DFT results

When chalcopyrite zinc silicon phosphide [I4̄2d] is calculated with TASK, the theoretical excess of the least direct gap over the band gap in TASK is 0.00 eV.
When tetragonal BeMg₃Se₄ [I4̄2m] is calculated with the study of doping limits (r²SCAN+rVV10, against HSE06's band edges), the n-type doping limit below the conduction-band bottom is 0.30 eV and the p-type doping limit above the valence-band top is 0.18 eV.
When trigonal GaSiO₃ [P3̄1m] is calculated with DFT-HSE06, the theoretical band gap is 5.49 eV.
When a (0 0 1)-oriented surface of monoclinic Sm₃SiS₆Cl [P2₁] is calculated with DFT-r2SCAN, the surface energy is 0.53 J/m².
We ran r²SCANh on ZnNiSi2O6 [C2/c] (remark: the magnetic order is undecided) and found that its largest atomic moment is 1.72 μB, its magnetisation is 0.00 T and its lead of parallel spins over the best other order is -1 meV per magnetic atom.
When tetragonal Nb₅Si₃ (pentaniobium trisilicide) [I4/mcm] is calculated with DFT-PBEsol, the volume is 15.8 Å³ per atom. When it is measured, the volume is 16.03 Å³/atom (diffraction).
We ran DFT-r2SCAN on the (010) surface of CaGa2Te4 [Cccm] and found that its surface energy is 0.29 J/m².
When hexagonal InY₂Se [P6₃/mmc] is calculated with r²SCAN+rVV10, the volume is 26.6 Å³ per atom.